| Formula | Space group | Case | Functional | Remark | Energy of formation [eV per atom] | lab value |
|---|---|---|---|---|---|---|
| ScB<sub>5</sub>N<sub>6</sub> | P3m1, no. 156 | - | rev-vdW-DF2 | doubtful: it includes the strain energy of another functional's geometry | -0.82 | - |
| Mg<sub>5</sub>Au | R32, no. 155 | - | PET-OMAD-S (machine-learned potential) | - | -0.19 | - |
| Rh<sub>4</sub>Ni<sub>4</sub>Zn<sub>5</sub>C<sub>4</sub> | Cmmm, no. 65 | - | DFT-PBE | - | 0.18 | - |
| TiO2 | P3221 | - | DFT-r2SCAN | - | -3.19 | TiO2 (rutile, P42/mnm): formation enthalpy = -944 kJ/mol (298.15 K) |
| V3As2Se3 | P-62m | - | DFT (LDA) | not the ground state; doubtful: it includes the strain energy of another functional's geometry | -0.28 | - |
| FePtNi<sub>6</sub> | P4/mmm, no. 123 | - | DFT-PBEsol | - | -0.06 | - |
| Ga2Al2Sb3As | Amm2 | - | PET-OMat-S (machine-learned potential) | - | -0.20 | - |
| GeSi<sub>2</sub>C<sub>2</sub>Sn | Imm2, no. 44 | - | DFT-r2SCAN | - | 0.34 | - |
| WTeSe | - | freestanding sheet | MACE-MPA-0 (machine-learned potential) | - | -0.34 | - |
| InGa<sub>2</sub>Al<sub>3</sub>N<sub>6</sub> | P3m1, no. 156 | - | DFT-PBE | - | -0.75 | - |
| Cr<sub>2</sub>WMoN<sub>4</sub> | Cm, no. 8 | - | RPBE | doubtful: it includes the strain energy of another functional's geometry | -0.39 | - |
| Hf<sub>3</sub>SiO<sub>8</sub> | Cmmm, no. 65 | - | revPBE | doubtful: it includes the strain energy of another functional's geometry | -3.14 | - |
| proustite silver thioarsenite | - | - | MS2 | doubtful: it includes the strain energy of another functional's geometry | -0.04 | formation enthalpy = -121.4 kJ/mol (powder, 298 K, EMF with solid electrolyte) |
| Be5Hf | P6/mmm | - | vdW-DF-cx | - | -0.24 | - |
| Pt<sub>2</sub>Co<sub>2</sub>SiGe<sub>3</sub> | Pm, no. 6 | - | DFT-PBEsol | - | -0.51 | - |
| InB<sub>3</sub>N<sub>3</sub>P | Pmm2, no. 25 | - | MACE-MPA-0+D3(BJ) (machine-learned potential) | - | -0.13 | - |